r2SCAN meta-GGA gives Mo15S19 (space group P6_3/m) a mean atomic volume of 21 Å3/atom. In experiments on it, the volume is 20.46 Å³/atom (diffraction). r2SCAN meta-GGA gives the (120) facet of CMn2Mo (space group Pnma) a work function of 3.8 eV. HSE06 hybrid DFT predicts that cubic spinel zinc orthosilicate has a calculated direct band gap of 4.58 eV. In the lab, Zn2SiO4 (willemite, R-3) shows a band gap of 5.4 eV. r2SCAN+rVV10 gives S4WZn (space group I-4) a ΔEf of -0.5 eV per atom. r2SCAN meta-GGA predicts that Cs3N2Pr (space group P-42_1m) (remark: 4f moments left out) has a maximum local magnetic moment of 0.13 μB, a Js of 0.00 T and an absolute value of the spin polarization at EF of 0.00 %. HSE06 hybrid DFT gives F6RaSi (space group F-43m) a calculated direct band gap of 9.64 eV. r2SCAN meta-GGA predicts that Nd2PbPd (space group Pnma) has a theoretical density of 8.80 g/cm3 and an electronic DOS g(EF) of 0.693 per eV per atom. r2SCAN+rVV10 predicts that AlBiGe (space group Pm) has a mean atomic volume of 25 Å3/atom.